Simulation summary

rhombohedral perovskite LaAlO₃ (at 4 GPa) was studied in SCAN, where its volume per atom equals 11 Å3/atom. When LaAlO3 (R-3c) at ambient pressure is measured, the volume is 11.05 Å³/atom (diffraction).
rock salt YAs (-1.5% biaxial strain in the (001) plane) was studied in PET-OMat-S (machine-learned potential), where its volume per atom equals 24 Å3/atom. Experimentally, unstrained YAs (Fm-3m) has a volume of 24.21 Å³/atom (diffraction).
AuBiIn (F4̄3m) was studied in LDA, where its volume per atom equals 25 Å3/atom.
Within revPBE, B₂NP (P3m1) (at 4.5 GPa) is found to have a volume per atom of 9 Å3/atom.
Within r2SCAN, rock-salt NaCl (Fm-3m) is found to have a volume per atom of 22 Å3/atom. Measurements on it find a volume of 22.19 Å³/atom (diffraction).
2H-AgCoO₂ was studied in PET-OMat-S (machine-learned potential), where its volume per atom equals 11 Å3/atom.
TiRu₃Al₂ (P3̄m1) was studied in MACE-MPA-0 (machine-learned potential), where its volume per atom equals 14 Å3/atom.
zinc-blende ZnS (F-43m) was studied in PBEsol, where its volume per atom equals 19 Å3/atom. When it is measured, the volume is 19.09 Å³/atom (diffraction).